RbIBr2 [R-3m, rhombohedral], [0001] axis strained uniaxially by -1.2%
functional: MS1
V/N: 56.5 Å^3/atom

RhCo3Ag3Cu [P-4m2, tetragonal], -1.5% biaxial strain parallel to (110)
functional: SevenNet-l3i5 (machine-learned potential)
V/N: 14.0 Å^3/atom

Sc6In2ON [P4/mmm, tetragonal]
functional: BLYP
V/N: 18.4 Å^3/atom

WCo [Pm-3m, cubic]
functional: TPSS
remark: not the ground state
V/N: 13.3 Å^3/atom

IrSn2 [Fm-3m, cubic], +0.75% biaxial strain parallel to (110)
functional: r2SCAN
V/N: 21.7 Å^3/atom
lab value: unstrained IrSn2 (Fm-3m): volume = 21.22 Å³/atom (diffraction)

Pt6Pd5Si [Cmmm, orthorhombic]
functional: r2SCAN
V/N: 14.8 Å^3/atom

Nb4FeIr3 [I4/mmm, tetragonal]
functional: r2SCAN
V/N: 15.5 Å^3/atom

laitakarite (Bi4Se3), +2% biaxial strain parallel to (10-10)
functional: vdW-DF3-opt1
V/N: 30.5 Å^3/atom
lab value: unstrained Bi4Se3 (R-3m): volume = 30.08 Å³/atom (diffraction)

WPd [P4/nmm, tetragonal]
functional: PET-MAD-S 1.6 (machine-learned potential)
V/N: 15.4 Å^3/atom

TeSe [P1], -0.5% uniaxial strain along [100]
functional: r2SCAN+D3(BJ)
V/N: 30.1 Å^3/atom

Sc2Cr2CSi2 [C2/m, monoclinic], [001] axis strained uniaxially by +3%
functional: PBEsol
V/N: 14.0 Å^3/atom

V4W4Sn [Imm2, orthorhombic], at p = 8 GPa
functional: PBEsol
V/N: 14.5 Å^3/atom

NaFeP [P4/nmm, tetragonal], at p = 1.5 GPa
functional: r2SCAN
V/N: 15.4 Å^3/atom

NiAgCu2 [P2/m, monoclinic]
functional: LDA
V/N: 12.0 Å^3/atom

Ta2Ge [I4/mcm, tetragonal]
functional: HSEsol
V/N: 16.4 Å^3/atom

scheelite-type YVO4
functional: HSE06
V/N: 11.8 Å^3/atom
lab value: YVO4 (I41/amd): volume = 13.28 Å³/atom (diffraction)

In2Al2PAs3 [P3m1]
functional: r2SCAN
V/N: 24.9 Å^3/atom

Li3AgI4 [Amm2, orthorhombic]
functional: PBEsol
V/N: 32.1 Å^3/atom

HfTiNi2Ge4 [P4mm, tetragonal]
functional: MACE-MPA-0 (machine-learned potential)
V/N: 15.5 Å^3/atom

BaCaBiBr [R-3m, rhombohedral], [1-100] axis strained uniaxially by -1.5%
functional: PBEsol
V/N: 38.0 Å^3/atom

MgPd4Ag4 [I4/mmm, tetragonal], -3% biaxial strain parallel to (110)
functional: PBEsol
V/N: 15.2 Å^3/atom

MgGaF5 [C2/c, monoclinic], -2.4% biaxial strain parallel to (100)
functional: PBEsol
V/N: 11.4 Å^3/atom

VCo3 [P6_3/mmc, hexagonal], -1% biaxial strain parallel to (10-10)
functional: r2SCAN
V/N: 10.4 Å^3/atom
lab value: unstrained VCo3 (P6/mmm): volume = 11.21 Å³/atom (diffraction)

La2CoGa10 [I4/mmm, tetragonal]
functional: PBEsol
V/N: 18.4 Å^3/atom